SOGGA predicts that Sc4GaN5 (scandium gallium nitride) [C2/m, monoclinic] has a calculated band gap of 0.29 eV.
HSE06 gives Li2PbGeSe4 [I-42m, tetragonal] a calculated band gap of 2.36 eV.
SCAN predicts that Be2CuInTe4 [I-42m] (on the lattice of Be2CuGaTe4) has a calculated band gap of 0.92 eV.
M08-HX gives BeZn3Se4 (beryllium zinc selenide) [P-43m, cubic] a calculated band gap of 5.52 eV.
r²SCAN+D3(BJ) gives Y2CBr2 [R-3m, rhombohedral] (+1.2% shear strain between [11-20] and [0001]) a calculated band gap of 1.16 eV.
r²SCAN+SOC predicts that Ca3YAu4Li4 intermetallic [Cm, monoclinic] has a calculated band gap of 0.00 eV.
M06-HF predicts that MgZn2Te3 (magnesium zinc telluride) [P3m1, trigonal] has a calculated band gap of 7.37 eV.
PBEsol gives RhZnCu4 intermetallic [F-43m, cubic] a calculated band gap of 0.00 eV.
Measurements on LaVO4 (monoclinic monazite, P21/c) find a band gap of 3.5 eV (powder). LDA gives tetragonal lanthanum orthovanadate [I41/amd, tetragonal] a calculated band gap of 3.05 eV.
HSE06 gives InBiTa2O8 (indium bismuth tantalum oxide) [P-1, triclinic] (+1.6% biaxial strain in the (001) plane) a calculated band gap of 4.40 eV.
LDA predicts that Ba4CaTe5 (barium calcium telluride) [R-3m, rhombohedral] (on the lattice of Ba4SrTe5) has a calculated band gap of 1.99 eV.
B3PW91 gives InAlSb2 [R3m] a calculated band gap of 1.35 eV.
evGW0@r²SCAN predicts that BaGe2Br6 [C2/m] has a calculated band gap of 3.83 eV.
PBEsol+DMFT predicts that LiYRhSb [F-43m] has a calculated band gap of 0.75 eV.
HSE06 gives AlBN2 [Pm] (at 2.5 GPa) a calculated band gap of 2.64 eV.
HSE06 gives Hf2Zr3NbN6 [P-6m2] a calculated band gap of 0.00 eV.
mBEEF gives Ti2CAs [R3m, rhombohedral] a calculated band gap of 0.00 eV.
rMS-RPBEl gives PtAu5 intermetallic [Cmmm, orthorhombic] (-3.6% biaxial strain in the (100) plane, other dimensions held) a calculated band gap of 0.00 eV.
MGGAC gives MgZn3S3Se [Amm2, orthorhombic] (-1% biaxial strain in the (001) plane) a calculated band gap of 3.18 eV.
HSE06 predicts that Ba2Ca2Zn2Bi3As [Cm] has a calculated band gap of 0.56 eV.
rev-vdW-DF2 predicts that BaCa3CdTe5 (barium calcium cadmium telluride) [Cm, monoclinic] (on the lattice of BaSrCa3Te5) has a calculated band gap of 1.33 eV.
HSE06 gives Sr2AuAl7 intermetallic [P-4m2, tetragonal] a calculated band gap of 0.00 eV.
HSE06 gives Pb2GeSiSe8 [C2/m, monoclinic] a calculated band gap of 0.00 eV.
DD-PBE0 predicts that Ca2BeSbBi [Cmc21, orthorhombic] has a calculated band gap of 0.68 eV.
In the lab, CaI2 (P-3m1) shows a band gap of 6.0 eV. LDA predicts that CdI2-type CaI2 [P-3m1] has a calculated band gap of 3.21 eV.
HSE06 gives NaSrHgBi [F-43m] a calculated band gap of 0.60 eV.
HSE06 predicts that YTiNbIr2 intermetallic [I-4m2, tetragonal] has a calculated band gap of 0.00 eV.
HSE06 predicts that ZrIrRhIn intermetallic [I-4m2, tetragonal] has a calculated band gap of 0.00 eV.
In experiments on Rb2TeCl6 (Fm-3m), the optical gap is 2.38 eV (300 K, diffuse reflectance). DD-RSH-CAM+SOC gives rubidium hexachlorotellurate(IV) (Rb2TeCl6) [I4/m, tetragonal] a calculated band gap of 4.41 eV.
r2SCAN predicts that CaScCo2Pb2 intermetallic [P-3m1, trigonal] has a calculated band gap of 0.00 eV.
HSE06 gives Mg2Zn5STe6 [R3m, rhombohedral] (on the lattice of Cd2Zn5STe6) a calculated band gap of 1.68 eV.
HISS predicts that InScO3 (indium scandium oxide) [R32, rhombohedral] (on the lattice of InGaO3) has a calculated band gap of 5.94 eV.